Simulation summary

Crystal  Symmetry  Case  Method  Remark  Result  observed
CsNaSb  I4/mmm  -  PET-MAD-S 1.6 (machine-learned potential)  -  bulk modulus 13 GPa  -
ordered AgIn0.5Ga0.5Te2  I-42m, tetragonal  -  PET-OMat-S (machine-learned potential)  -  elastic constant C44 20.09 GPa; Poisson's ratio from the Hill-averaged bulk and shear moduli 0.331; longitudinal sound velocity vl (polycrystalline) 3.159 km/s; speed of sound (shear waves, polycrystal) 1.586 km/s; Debye temperature from elastic constants 164.5 K  -
La2CoCrO6  R-3  -  r2SCANh  -  largest on-site spin moment 2.797 μB  -
Mn2SbVO6  P2_1/c, monoclinic  (0 1 0) slab, 5.4-Å-thick slab  r²SCAN  not the ground state  CBM depth below vacuum 4.20 eV  -
Ca2MnBiO6  C2/m, monoclinic  (0 1 0) slab, 5.6-Å-thick slab  GGA-PBEsol  not the ground state  ionization potential (IP) 4.67 eV  -
B2 iron monoaluminide  -  -  DFT-LDA  -  density of electronic states g(E) within roughly 0.4 eV on either side of the Fermi level 1.263 states/eV per atom; spin polarization near EF -45.05 %; largest on-site spin moment 0.620 μB  ordered moment 0 μB (for Fe)
Au2Ag7Ga2  C2/m, monoclinic  -  MACE-MPA-0 (machine-learned potential)  -  atomic volume 18.1 Å³ per atom  -
Mn2Rh3Ge  P-3m1, trigonal  (11-20) slab, 8.5-Å-thick slab  HSE  -  work function 4.46 eV  -
Ca2Mg3La  P4/mmm, tetragonal  -  HSE12s  -  calculated E_gap 0.00 eV  -
Au2Ga2Sn  P6_3/mmc, hexagonal  (0001) slab, 19.1-Å-thick slab  rev-vdW-DF2  doubtful  density of electronic states g(E) within roughly 0.2 eV on either side of the Fermi level 0.367 states/eV per atom  -
Ni6Zn2Ge  P-62m, hexagonal  (10-10) slab, 11.7-Å-thick slab  PET-OMat-S (machine-learned potential)  -  surface energy 1.70 J/m2  -
Sr2B4SnPbS12  P-1, triclinic  -  GGA-PBEsol  doubtful  conduction-band effective mass 0.85 m_e  -
BaSbAsP  C2, monoclinic  -  GGA-PBEsol  -  formation enthalpy -0.61 eV atom⁻¹  -
Cu6InSn  P-6m2, hexagonal  Ni_Cu (site 2 of 2), 1-in-18 replacement  TASK  doubtful  density of electronic states g(E) within roughly 0.4 eV on either side of the Fermi level 0.277 states/eV per atom  -
Al  R-3m  (0001) surface, 14.0 Å film  HISS  doubtful: it includes the strain energy of another functional's geometry  surface energy 0.87 J/m2  Al (Fm-3m): mean surface energy 0.98 J/m²
ScAu8Ag2  C2/m, monoclinic  (1 0 0) slab, 21.4-Å-thick slab  HSE  -  density of electronic states g(E) within roughly 0.2 eV on either side of the Fermi level 0.233 states/eV per atom  -